Simulation summary

Na3As-type Na$_{3}$Sb
functional: revPBE
formation energy: -0.44 eV atom⁻¹
lab value: formation enthalpy -47.2 kcal/mol, or -0.512 eV/atom (Na3Bi type, 298 K)

cubic CeIn$_{3}$ (Pm$\bar{3}$m, no. 221)
functional: GGA-PBEsol
spin contribution to the Ce magnetic moment: 0.65 μ_B
lab value: ordered moment 0.65 μB (AuCu3 type, for Ce)

tetragonal UAs$_{2}$ (P4/nmm, no. 129)
functional: vdW-DF2
formation energy: -0.78 eV atom⁻¹
lab value: formation enthalpy -251 kJ/mol (298 K)

vacancy-ordered double perovskite Rb$_{2}$TeBr$_{6}$ (Fm$\bar{3}$m, no. 225)
functional: r2SCAN+D4
formation energy: -1.18 eV atom⁻¹

griceite (LiF)
functional: r2SCANh
Debye temp.: 768 K
lab value: Debye temperature 730 K

antifluorite Na$_{2}$S
functional: r²SCAN
average volume per atom: 23.0 Å3/atom
lab value: volume 23.39 Å³/atom (diffraction)

Heusler Co$_{2}$FeGe (Fm$\bar{3}$m, no. 225)
functional: optB86b-vdW
spin contribution to the Co magnetic moment: 1.36 μ_B
spin contribution to the Fe magnetic moment: 2.81 μ_B
lab value: ordered moment 2.56 μB (for Fe, 5 K, powder neutron diffraction)

orthorhombic CuGeO$_{3}$
functional: HSE06+D3
spin contribution to the Cu magnetic moment: 0.76 μ_B

monoclinic Li$_{2}$ZrO$_{3}$
functional: r²SCAN
average volume per atom: 10.1 Å3/atom

EuMg2Sb2 (P-3m1)
functional: B3LYP
average volume per atom: 30.9 Å3/atom
lab value: volume 29.49 Å³/atom (diffraction)

fluorite EuF$_{2}$
functional: r2SCANh
calculated E$_{gap}$: 1.34 eV

tetragonal KAg$_{2}$PS$_{4}$ (I$\bar{4}$2m, no. 121)
functional: rVV10
formation energy: -0.52 eV atom⁻¹

Ir3Ge7-type Mo$_{3}$Sb$_{7}$
functional: r2SCANh
Debye temp.: 294 K
lab value: Debye temperature 283 K (polycrystal, calorimetric, relaxation calorimetry)

orthorhombic CsBi$_{3}$Se$_{5}$ (Pnma, no. 62)
functional: rVV10
formation energy: -0.59 eV atom⁻¹

rock-salt ScN (Fm$\bar{3}$m, no. 225)
functional: r²SCAN
average volume per atom: 11.4 Å3/atom
lab value: volume 10.94 Å³/atom (diffraction)

cubic SrTiO3 (Pm-3m)
functional: revPBE+D3
elastic tensor component C$_{33}$: 331 GPa
elastic tensor component C$_{44}$: 113 GPa
elastic tensor component C$_{66}$: 113 GPa
lab value: C44 125 GPa (cubic perovskite, resonant ultrasound spectroscopy)